Compound & Space group & Case & expt. & Method & Remark & Result \\
\hline
monoclinic LiRh$_{3}$O$_{6}$ & C2/m & - & - & r²SCAN & - & calculated band gap 0.00 eV \\
Sr2ZrO4 & Pbca & - & - & r2SCAN0 & - & net spin moment 0.00 μB per atom \\
Tm2ZrNi2 & C2/m & - & - & r²SCAN & - & modulus of elasticity in shear 28 GPa; E 73 GPa \\
Ce2ZrO6 & P-3m1 & - & - & r²SCAN & - & incompressibility 207 GPa \\
K6Mo2O9 & P-3m1 & - & - & r²SCAN & - & net spin moment 0.00 μB per atom \\
BiAlO3 & R-3 & - & - & r2SCAN+rVV10 & - & net spin moment 0.00 μB per atom \\
orthorhombic strontium manganite (SrMnO$_{3}$) & Pnma & - & SrMnO3 (P63/mmc): volume 11.64 Å³/atom (diffraction) & r²SCAN & - & V/N 12.5 Å^3/atom \\
NiTi2S4 & C2/m & (103) surface & - & r²SCAN & - & surface energy γ 0.50 J/m² \\
Ti2C & P-3m1 & (0001) surface & - & r²SCAN & - & surface energy γ 1.94 J/m² \\
monoclinic KFeAs$_{2}$O$_{7}$ & P2$_{1}$/c & - & - & r2SCAN+U & - & calculated direct band gap 3.05 eV \\
cubic Y$_{2}$Mn$_{2}$O$_{7}$ (2 1 1) surface & Fd$\bar{3}$m & - & - & r²SCAN & - & E$_{vac}$ − E$_{VBM}$ 5.20 eV \\
Au1 O6 Sb1 W1 & P42/mnm & - & - & r2SCAN+U & - & V/N 13.4 Å^3/atom \\
rhombohedral LuZn$_{8}$Co$_{15}$S$_{32}$ & R$\bar{3}$m & - & - & HSEsol & - & V/N 15.6 Å^3/atom \\
monoclinic Mg$_{2}$Ni$_{3}$O$_{8}$ & C2/m & - & - & r2SCAN+U & - & incompressibility 160 GPa \\
rhombohedral Sc$_{2}$ZrWRu$_{4}$ & R$\bar{3}$m & - & - & LDA & - & formation energy per atom -0.50 eV atom⁻¹ \\
X2-yttrium orthosilicate & C2/c & - & volume 13.32 Å³/atom (diffraction) & r²SCAN & - & V/N 13.4 Å^3/atom \\
pyrochlore Ca$_{2}$Ru$_{2}$O$_{7}$ & - & - & - & HSE06 & - & calculated direct band gap 0.84 eV \\
C11b niobium disilicide & - & - & NbSi2 (P6222): formation enthalpy -0.477 eV/atom (298 K) & r²SCAN & - & formation energy per atom -0.41 eV atom⁻¹ \\
LiMg2AlTe4 & I-42m & - & - & G0W0 with spin-orbit coupling & - & calculated band gap 3.88 eV \\
monoclinic Cr$_{2}$Te$_{4}$O$_{11}$ & P2$_{1}$ & - & - & r²SCAN & - & highest magnetic moment on any atom 2.38 Bohr magnetons; magnetization 0.00 T; energy by which FM order is favored over the best competing order -2 meV per magnetic atom \\
rhombohedral KLaSe$_{2}$ & R$\bar{3}$m & - & - & r2SCAN+rVV10 & - & calculated band gap 2.58 eV \\
Zr4O6(OH)4·H2O & C2/c & - & - & DD-r2SCANH with spin-orbit coupling & - & calculated band gap 6.81 eV \\
rhombohedral Hg$_{3}$Si$_{4}$O$_{8}$ & R$\bar{3}$m & H$_\text{i}$ defect & - & a hydrogen-like model (on r2SCAN+rVV10's band mass) & a hydrogen-like estimate & acceptor level above the VBM 0.09 eV; deepest defect transition level, from the nearer of the VBM and CBM 0.09 eV \\
Ge3SbTe5 & P3m1 & - & - & r2SCAN+rVV10 & - & V/N 28.6 Å^3/atom \\